K1 Pr1 S2 [R-3m] by the Hubbard-I limit (on PBEsol, with multiplets scaled to measurement) -> f-ion oxidation state (Hubbard-I) 3, energy cost of promoting an electron from the occupied bands into the f states within Hubbard-I 4.1 eV
Pt2 Te3 [P63/mmc] by r2SCAN+D4 -> net magnetization 0.00 μB per atom
O10 Ti2 V3 [Pmn21] by r2SCAN+U -> E_form -2.78 eV/atom
Se3 Ta1 [P21/m] by r2SCAN meta-GGA -> ωp,mid/ωp,max (principal values) 0.68, solar absorptance of a flat surface 58 %, visible light transmittance of a film 10 nm thick 49 %, plasmonic quality factor −ε1/ε2 at 633 nm 0.00, reflectance (633 nm) 41 %, polarization contrast in reflectance at 633 nm 40 points